Calculated properties

PBEsol predicts that a 2D form of rhenium ditelluride (on the lattice of WTe2) has a lowest ω_opt(Γ) (< 0 if imaginary) of 119.7 cm-1.
Stillinger-Weber (force field) gives Zn3S2Se (P3m1) (+2% biaxial strain in the (0001) plane) a cell volume per atom of 21.3 Å³ per atom.
HSE06@PBE gives gamma-indium sulfide (-2% biaxial strain in the (0001) plane) a theoretical smallest valence-to-conduction band gap at the same k-point of 1.831 eV. In the lab, unstrained In2S3 (β, I41/amd) shows a smallest direct gap of 2.03 eV (300 K, optical).
r2SCAN gives Zn5HgS3Te3 (P3m1) a ρ_calc of 5.552 g cm⁻³, a mean distance to the closest neighbouring atom of 2.469 angstrom, a lattice parameter along the a axis of 4.132 angstrom, a c-axis lattice parameter of 20.36 angstrom and an avg. NN distance at the Zn site (4 neighbors) of 2.534 angstrom.
r2SCAN gives ZrVN2 (P-3m1) a theoretical band gap E_g of 0.00 eV.
PBE gives niobium pentoxide (Cmmm) (-1% uniaxial strain along [001]) (remark: doubtful) an electron band mass of 0.37 m0. When unstrained Nb2O5 (phase not stated) is measured, the electron mass is 3 m_e (density-of-states).
r2SCAN predicts that Ti3Sn (Pm-3m) has a cell volume per atom of 18.0 Å³ per atom.
MEAM (force field) gives rock-salt titanium nitride (+1.6% uniaxial strain along [001]) a cell volume per atom of 9.6 Å³ per atom. Measurements on unstrained TiN (Fm-3m) find a volume of 9.51 Å³/atom (diffraction).
MACE-MPA-0 (machine-learned potential) predicts that Pb2NbSnS6 (P4/mmm) has a cell volume per atom of 24.2 Å³ per atom.
HSE06@PBE predicts that Mg2ZnO3 (P-3m1) (+1.2% biaxial strain in the (0001) plane) has a theoretical band gap E_g of 5.16 eV.
PBEsol predicts that PbSnSSe (R3m) (+2% biaxial strain in the (0001) plane) has a theoretical band gap E_g of 0.00 eV.
r2SCAN+SOC gives LaIn3 (Pm-3m) a polycrystalline Poisson's ratio ν (Hill average) of 0.264, a longitudinal sound speed in the polycrystalline material of 3.598 km s⁻¹, a polycrystalline transverse sound velocity of 2.037 km s⁻¹ and a θ_D from the mean sound velocity of 224.7 K. In the lab, LaIn3 (Pm-3m) shows a Debye temperature of 170 K (AuCu3 type, calorimetric, fit to heat capacity over 7-300 K).
PBE+U gives Gd4GeSb7 (P1) a cell volume per atom of 27.7 Å³ per atom.
rigid-ion Morse (force field) predicts that orthorhombic barium titanate (+1.5% uniaxial strain along [001], other dimensions held) (remark: doubtful) has an E_strain of 2.681 meV per atom and a stress along the uniaxial loading direction (positive for tension) of 4.396 GPa.
GW (G0W0@PBEsol) predicts that zinc selenide (P4/nmm) has a theoretical band gap E_g of 2.50 eV. In the lab, ZnSe (zincblende, F-43m) shows a band gap of 2.7 eV (298 K).
PBE predicts that Sr2RuSnO6 (I4/m) (+0.75% uniaxial strain along [110]) (remark: not the ground state) has a c-axis lattice parameter of 8.178 angstrom, a ρ_calc of 6.154 g cm⁻³, a mean distance to the closest neighbouring atom of 2.133 angstrom, a minimum first-shell distance around Ru of 1.980 angstrom, a maximum first-shell Ru–neighbour separation r_max of 2.050 angstrom and a mean strain normal to the load axis of -0.191 %.